crystal	space group	system	theory	remark	result	measured
delafossite CuO2Y	R-3m	under biaxial strain of +2% in the (0001) plane	OFR2	doubtful	hole effective mass (harmonic mean over directions) 1.680 m_0	-
CoGa2Ti	Cmcm	constrained to the ZrCoGa2 lattice	PET-OMat-S (machine-learned potential)	-	incompressibility 87 GPa	-
IrAlO4	Cmmm	-	TM	-	average DOS within approximately ±0.4 eV of the Fermi level 0.454 states/eV per atom	-
As3BIn3N	R3m	-	MACE-MPA-0 (machine-learned potential)	-	lowest ω_opt(Γ) (< 0 if imaginary) -333.3 cm^-1	-
Pb4S6SeSn3	Cm	ε_[010] = +1%, uniaxial	PBEsol	-	E_strained − E_unstrained 0.427 meV per atom; uniaxial stress σ (positive in tension) 0.615 GPa	-
LiAgAl2Sn2Se8	Imm2	+1% uniaxial strain along [001]	r2SCAN+rVV10	-	mean atomic volume 23.4 Å3/atom	-
F5Fr2Pd	P4/mmm	-	PBEsol	-	mean atomic volume 22.6 Å3/atom	-
C6H10N22O4	P-1	P = 1.5 GPa	HSE06+D3(BJ)	without LO-TO splitting	highest optical phonon frequency at Γ 3636 cm^-1	C6H10N22O4 (P-1) at ambient pressure: highest zone-centre phonon 3417 cm⁻¹ (infrared)
As4Ba3Cu2Mg2	P-3m1	ε_[11-20] = +2%, uniaxial	r²SCAN	-	mean atomic volume 26.2 Å3/atom	-
As3GaIn7N5	P3m1	-	PET-OMat-S+D3(BJ) (machine-learned potential)	-	mean atomic volume 19.3 Å3/atom	-
ordered Mg0.2Zn0.8S0.6Se0.4	R3m	-	CAM-B3LYP	-	theoretical direct band gap 5.183 eV	-
B4NbV2	Immm	-	LDA	doubtful: it includes the strain energy of another functional's geometry	formation energy -0.89 eV/atom	-
tin(II) oxide (SnO)	Cmce	P = 2 GPa	mBEEF	-	hole effective mass (harmonic mean over directions) 0.780 m_0	-
Pb2FeNbO6	Fm-3m	+0.8% uniaxial strain along [110]	PBEsol+DMFT	not the ground state	maximum PM-phase persistent d-shell moment 4.680 μB; max. instantaneous d moment 4.710 μB	-
Al3Ce2Pt4Zn	P-4m2	constrained to the Ce2Pt4ZnSn3 lattice	LDA	-	net spin moment 0.20 μB/atom	-
La5Nb2O12	C2/m	ε_[100] = +2.25%, uniaxial	HSE06	-	average DOS within approximately ±0.4 eV of the Fermi level 0.074 states/eV per atom	-